Crystal  Symmetry  Case  Theory  Result  lab value
cubic cerium(IV) oxide  -  -  PBEsol  formation enthalpy -3.5 eV atom⁻¹  formation enthalpy = -1090 kJ/mol (thermochemical measurement)
Ba5(BO3)3F  Pnma  on the r2SCAN structure  B3LYP  computed minimum direct band gap 6.04 eV  optical gap = 5.42 eV (orthorhombic, Sr5(BO3)3F type, single crystal, 80 K, optical absorption)
Sb2O3  Fd-3m  -  MACE-MPA-0 (a learned potential that was trained on PBE), at its own relaxed structure and not DFT's  volume per atom 20 A^3/atom  volume = 17.34 Å³/atom (diffraction)
ScRh3  #221  -  rev-vdW-DF2  formation enthalpy -0.6 eV atom⁻¹  formation enthalpy = -207 kJ/mol (give or take 0.015, by direct synthesis calorimetry)